{"compound": "NaZr₂AsTe₂(112̄0) surface", "space_group": "R3̄m, rhombohedral", "system": "5.9 Å film", "method": "PBEsol", "work function [eV]": 3.94}
{"compound": "TaSe₂", "space_group": "R3̄m, rhombohedral", "system": "freestanding sheet, 3 layers", "method": "HSEsol", "work function [eV]": 4.81, "measured": "TaSe2 (P63/mmc): work function = 5.5 eV (film, 4 layers, in-situ ultraviolet photoemission)"}
{"compound": "Cd5ZnS4Se2", "space_group": "P1", "method": "r²SCAN", "theoretical widest gap near the Fermi level [eV]": 1.413, "theoretical gap between filled and empty levels [eV]": 1.413}
{"compound": "BaCdBiF", "system": "(100)-oriented slab, about 9 Å thick (on the ordered crystal's own axes)", "method": "HISS", "theoretical smallest direct gap [eV]": 1.110}
{"compound": "NiCuF₆", "space_group": "R3̄, rhombohedral", "method": "r²SCAN+rVV10", "remark": "doubtful", "net magnetic moment [μB/atom]": 0.12}
{"compound": "BaAg₂GeS₄(010) surface", "space_group": "I222, orthorhombic", "system": "10.3 Å film", "method": "HISS", "theoretical smallest direct gap [eV]": 2.652}
{"compound": "Ni₄CuIn", "space_group": "F4̄3m, cubic", "system": "Zn dopant on a Ni site (Zn_Ni), 1 in 16", "method": "r²SCAN", "remark": "not the ground state; doubtful", "density of states within about 0.4 eV of the Fermi level [states/eV per atom]": 0.938}
{"compound": "Rh2Ni3", "system": "(0001) film, about 10 Å thick ({111} on the underlying cubic axes), with Co for the outermost Ni", "method": "HISS", "net magnetic moment [μB/atom]": 1.39}
{"compound": "AuIn", "system": "(001)-oriented slab, about 13 Å thick, with Ag for the outermost In", "method": "r²SCAN", "density of states within about 0.2 eV of the Fermi level [states/eV per atom]": 0.330}
{"compound": "IrNiCu₄(101) surface", "space_group": "P4/mmm, tetragonal", "system": "10.1 Å film", "method": "HSE03", "theoretical band gap [eV]": 0.00}
{"compound": "Y3Zr3TaN8", "space_group": "R-3m", "system": "Hf substituting for Zr, 1 in 12", "method": "PBEsol", "remark": "doubtful: two programs disagree under PBEsol", "substitution energy [eV]": -0.07}
{"compound": "IrPd₃As₈", "space_group": "R3̄, rhombohedral", "system": "P dopant on an As site (P_As) (next to 1 As and 3 Pd), 1 in 16", "method": "HISS", "density of states within about 0.4 eV of the Fermi level [states/eV per atom]": 0.248}
{"compound": "Y8CTe3S3", "space_group": "R-3m", "system": "P substituting for S, 1 in 6", "method": "LDA", "density of states within about 0.4 eV of the Fermi level [states/eV per atom]": 0.480}
{"compound": "Sr₂HfPtO₆", "space_group": "C2/m, monoclinic", "system": "Bi dopant on a Hf site (Bi_Hf), 1 in 4", "method": "MACE-MPA-0+D3(BJ) (machine-learned potential)", "substitution energy [eV]": 8.21}
{"compound": "Zn₂Ge₃O₈", "system": "(100)-oriented slab, about 10 Å thick (on the ordered crystal's own axes), with Cd for the outermost Zn", "method": "vdW-DF3-opt2", "ionization energy [eV]": 5.18}
{"compound": "Sn₂Ge₆Se₃STe₄", "space_group": "Pm, monoclinic", "method": "PBEsol", "remark": "doubtful: the gap is so narrow that the bands may be inverted", "mean electron effective mass [m_e]": 0.17}